[r2SCAN+rVV10, for the best-conducting or the mean polarisation] orthorhombic RbAuC4 (space group Pmma): interband onset energy (interband ε₂ = 1, best-conducting or average polarisation) = 0.74 eV, lowest plasmon energy for the most conductive or the average polarisation = 0.82 eV
[DFT-r2SCAN] ThSn4Sb5 (space group R-3m): calculated energy band gap = 0.0 eV
[DFT-r2SCAN] monoclinic Sr2Zn2As3 (space group C2/m): net magnetic moment μ = 0.0 Bohr magnetons per atom
[DFT-r2SCAN] monoclinic LiTaMoO6 (space group P21/c), gap: G0W0, wavelength: 285, thickness: 500: calculated Kane energy parameter of the lowest vertical band-to-band transition = 0.33 eV
[r2SCAN+rVV10] La3GaBr3 (space group Pm-3m): E_form = -1.6 eV/atom
[DFT-r2SCAN] hexagonal Y2B2Cl (space group P63/mmc): phonon-limited resistivity at 300 K along the most conductive direction (r2SCAN) = 12.61 μΩ cm, ρ_max/ρ_min over crystal directions in r2SCAN = 15.61, r2SCAN electron-phonon resistivity at 77 K in the Ziman approximation = 1.61 μΩ cm, temperature coefficient of resistivity (TCR) due to electron-phonon scattering at 300 K = 0.43 % per K, Drude momentum relaxation time at T = 300 K calculated with r²SCAN = 18.0 fs, plasma energy ħω_p (r2SCAN) = 3.85 eV
[phonons at Γ and the response to a field (r2SCAN)] tetragonal Be2GeO4 (space group I-42d), temperature: 300, bands: hse06, carriers: electrons, doping: 19: low-frequency dielectric constant used as input to AMSET = 8.0, effective polar optical phonon energy ħω_po = 79 meV
[r2SCAN+rVV10] orthorhombic Li4Ca3Si4 (space group Immm): volume = 20 A^3/atom
[DFT-PBEsol] tetragonal LiZr2TcIn2 (space group P4/mmm): volumetric mass density = 7.52 g/cm^3, D(E_F) = 0.63 per eV per atom
[an independent-particle absorption spectrum (r2SCAN, shifted to HSE06's gap)] trigonal Ca4AsCl5 (space group P-3m1): birefringence Δn at 589 nm = 0.015, refractive index at a wavelength of 589 nm = 1.97, calculated energy of the absorption threshold above the fundamental gap = 0.00 eV
[DFT-r2SCAN] cubic AuSb (space group Fm-3m): volume = 23 A^3/atom
[r2SCAN+rVV10] monoclinic thallium metavanadate (space group Cm): minimum optical vibrational frequency = 85 1/cm, frequency of the highest optical mode at the Γ point (LO–TO splitting included) = 983 1/cm
[DFT-r2SCAN] MoTcRh2 (space group P4/mmm): largest atom-resolved magnetic moment = 0.53 μB, magnetization = 0.09 T, magnitude of the spin polarisation P at the Fermi energy = 0.0 %, energy of the lowest non-ferromagnetic order relative to the ferromagnetic state = 5 meV per magnetic atom
[r2SCAN, static, by perturbation theory] tetragonal K5La4Si4O16F (space group I-4): max. static d_eff (all polarizations parallel) = 0.15 pm/V, powder-averaged static SHG coefficient = 0.11 pm/V
[DFT-r2SCAN] cubic Cu3BeScTe4 (space group P-43m): calculated energy band gap = 1.2 eV
[at 0 K, r2SCAN] trigonal K2Nb2WO9 (space group P3m1): largest component of the clamped Pockels tensor = 43.26 pm/V, n³r^S in the optimum orientation = 470.4 pm/V, maximum clamped n³r/ε (ε along the applied field) = 16.81 pm/V
[DFT-r2SCAN] orthorhombic Nb3Re3Si2B (space group Fmmm): net magnetic moment μ = 0.0 Bohr magnetons per atom
[DFT-r2SCAN] NiAs-type PtSb (space group P63/mmc): ρ(300 K) = 18 μΩ cm
[DD-r2SCANH with spin-orbit coupling] trigonal NaSrLaF6 (space group P3): E_g^dir − E_g (DD-r2SCANH) = 0.00 eV
[DFT-r2SCAN] tetragonal Ti3O4 (space group I4/mmm): rms group velocity of electrons at the Fermi energy = 6.77 10⁵ m/s
[DFT-r2SCAN] RbBr3 (space group C2/m): volume = 38 A^3/atom
[r2SCAN+rVV10] orthorhombic potassium metagermanate (space group Cmc21): calculated energy band gap = 3.8 eV
[r2SCAN+rVV10] monoclinic BiAlCl6 (space group P21/c): volume = 28 A^3/atom; vs observed: volume = 29.79 Å³/atom (diffraction)
[r2SCAN+rVV10] Cs2O2 (space group Immm): electron effective mass = 0.60 m_0
[DFT-PBEsol] orthorhombic CaMgAg (space group Pnma): volumetric mass density = 3.95 g/cm^3, D(E_F) = 0.53 per eV per atom
[DFT-r2SCAN] hexagonal Sr3MnN3 (space group P63/m): volumetric mass density = 4.49 g/cm^3, decomposition energy (negative if stable) = -27 meV per atom, cohesive energy (E_coh) = 4.17 eV/atom, D(E_F) = 0.46 per eV per atom
[r2SCAN+rVV10] scheelite-type silver pertechnetate (space group I41/a): dn_avg/dP = 47.41 10⁻³ per GPa, largest stress-optical coefficient = 42.65 per TPa, largest longitudinal-mode acousto-optic figure of merit = 199 10⁻¹⁵ s³/kg, maximum Brillouin figure of merit n⁷p²/(ρv) = 4897.7 10⁻⁹ m² s/kg
[DFT-r2SCAN] tetragonal TlPbSe2 (space group I-42m): net magnetic moment μ = 0.0 Bohr magnetons per atom
[DFT-r2SCAN] Mg2ZnTeO6 (space group Ibca): net magnetic moment μ = 0.0 Bohr magnetons per atom
[DFT-HSE06] KNa(NO2)2 (space group C2/m): calculated energy band gap = 4.4 eV
[r2SCAN, of the electrons alone, at long wavelengths] tetragonal lithium aluminum telluride (space group I-42d): birefringence Δn = 0.054, n = 2.367
[DFT-r2SCAN] Zr2S (space group P63/mmc): volume = 20 A^3/atom